With MACE-MPA-0+D3(BJ) (machine-learned potential), we obtain for In<sub>8</sub>TeS<sub>3</sub>Se<sub>4</sub> [P3m1] a formation energy from the elements of -0.50 eV per atom.

Calculations on ordered Hf<sub>0.5</sub>Zr<sub>0.5</sub>O<sub>2</sub> [Pc] (+1% equibiaxial strain in (010)) with r2SCAN yield a d<sub>max</sub> from Zr to its first coordination shell of 2.287 Å and an ε<sub>⊥</sub> (normal to the (010) plane) of -0.880 %.

With PBEsol, we obtain for ordered Ba<sub>0.25</sub>Sr<sub>0.75</sub>F<sub>2</sub> [C2/m] a formation energy from the elements of -3.95 eV per atom.

Calculations on Sr2HfZrO6 [Fm-3m] with MACE-MPA-0 (machine-learned potential) yield a mean atomic volume of 14.5 Å³/atom.

With PBE+D2, we obtain for GeSi13 [R3m] an electron effective mass m* of 0.27 mₑ.

With MS2, we obtain for Pb<sub>3</sub>Ge<sub>5</sub> [P3m1] (lattice fixed to that of Sn<sub>3</sub>Ge<sub>5</sub>) a calculated E<sub>gap</sub> of 0.00 eV.

Calculations on A15 Mo3Ga [Pm-3n] with r2SCAN yield a mean atomic volume of 15.1 Å³/atom. In experiments on it, the volume is 15.06 Å³/atom (30 K, diffraction).

Calculations on ordered Sn<sub>0.5</sub>Ge<sub>0.5</sub> [P6<sub>3</sub>mc] with MACE-MPA-0 (machine-learned potential) yield a Voigt–Reuss–Hill shear modulus of 22.96 GPa, a Hill Young's modulus E<sub>H</sub> of 60.17 GPa, an elastic stiffness constant C<sub>11</sub> of 81.54 GPa, an elastic stiffness constant C<sub>12</sub> of 41.52 GPa, an elastic stiffness constant C<sub>13</sub> of 30.34 GPa and an elastic stiffness constant C<sub>33</sub> of 110.1 GPa.

Calculations on Al<sub>5</sub>P<sub>2</sub>As<sub>2</sub>Sb [R3m] with MACE-MPA-0+D3(BJ) (machine-learned potential) yield a K<sub>0</sub> of 87 GPa.

With PBEsol, we obtain for NbP<sub>2</sub> [P6/mmm] (remark: doubtful) a DOS within ~0.2 eV of E<sub>F</sub> of 0.646 states/eV per atom and a Fermi velocity averaged over the Fermi surface of 6.581 10⁵ m/s.

Calculations on W<sub>2</sub>MoReSe<sub>8</sub> [P3m1] (external pressure of 6 GPa) with PBE+D3(BJ) yield a unit cell dimension a of 3.205 Å, a unit cell dimension c of 24.34 Å, a calculated density of 9.831 g/cm³, an average nearest-neighbor distance ⟨d<sub>NN</sub>⟩ of 2.509 Å, a shortest center-to-vertex distance in the Se coordination polyhedron of 2.502 Å and a d<sub>max</sub> from Se to its first coordination shell of 2.513 Å.

Calculations on Ga<sub>2</sub>InBAs<sub>4</sub> [Pm] with PET-OMAD-S (machine-learned potential) yield a Debye temperature derived from elastic moduli of 317.5 K.